Simulation summary

- Li2MgThTe4 (P2/m, no. 10): CAM-B3LYP volume 29.3 A^3/atom
- Cd6SeTe5 (P3m1, no. 156): PBEsol volume 33.1 A^3/atom
- ZrNbMoN3 (P6322): MS-B86bl volume 11.0 A^3/atom
- trigonal BaSi2 (P-3m1), at 2 GPa: PBEsol volume 23.6 A^3/atom; vs experiment: BaSi2 (P-3m1) at ambient pressure: volume = 25.20 Å³/atom (diffraction)